DFT-PBE run on H-phase Ti2AlC, neutral Ti vacancy (V_Ti), 32-atom host supercell finished: mean outward displacement of first-shell atoms from the defect site = 0.081 Å, largest displacement magnitude among host-lattice atoms = 0.081 Å
DFT-PBEsol run on ordered Ge1.5Si1.5N4 [C2, #5], Ge-site Sb (Sb_Ge) (site 1 of 2), substitution level 1/6 finished: unit-cell parameter a = 9.426 Å, b-axis lattice constant = 6.723 Å, unit cell dimension c = 6.611 Å, doped-site bond distance d_avg, averaged over the 4 nearest neighbours = 2.087 Å, relative variation of the volume per atom = 3.592 %
DFT-PBEsol run on NaLiTa2O4 [P-3m1, #164], neutral Na antisite on the Ta site (Na_Ta), 32-atom supercell at -0.8% equibiaxial strain parallel to (0001), pure elements as reservoirs (remark: doubtful: it includes the strain energy of another functional's geometry) finished: defect formation energy = 2.96 eV
DFT-PBEsol run on KHg2 [Imma], neutral K vacancy, 24-atom cell finished: N(E) within ~0.4 eV of E_F = 0.463 states/eV per atom
DFT-PBE run on HfZrAl [Ima2, #46], Zr-site W (W_Zr), x_W = 25% finished: N(E) within ~0.4 eV of E_F = 0.752 states/eV per atom
DFT-PBEsol run on L12 FeNi3 finished: N(E) within ~0.4 eV of E_F = 0.814 states/eV per atom, degree of spin polarisation around E_F = -58.78 %, maximum spin magnetic moment on a single atom = 2.866 μB [lab value: ordered moment = 2.97 μB (Cu3Au type (L1_2), for Fe, 298 K, neutron diffraction and magnetization)]
DFT-PBE run on L10 NiFe [P4/mmm, #123] finished: net spin moment = 1.62 μB/atom [lab value: Fe0.5Ni0.5 (alloy, Fm-3m): saturation moment per atom = 1.69 μB (experimental value quoted from Swartzendruber et al.)]
DFT-PBE run on ordered Hg0.5Zn0.5Te [P3m1, #156], neutral Te antisite on the Zn site (Te_Zn) (site 3 of 3), supercell size: 36 atoms, reference: pure elements finished: defect formation energy = 2.07 eV
DFT-r2SCAN run on SnGeSSe3, two-dimensional (2D) nanosheet finished: calculated band-gap energy = 0.56 eV
DFT-r2SCAN run on TiWCP [R3m, #160], (11-20) facet, 7.8 Å slab finished: N(E) within ~0.2 eV of E_F = 0.485 states/eV per atom
PBE+D3 run on CdZn2SeTe2 [P3m1, #156] (remark: doubtful: the gap is so narrow that the bands may be inverted) finished: electron effective mass m* = 0.06 mₑ
DFT-PBEsol run on GeSiCSn [R3m, #160], (11-20) facet, 5.7 Å slab finished: workfunction = 4.84 eV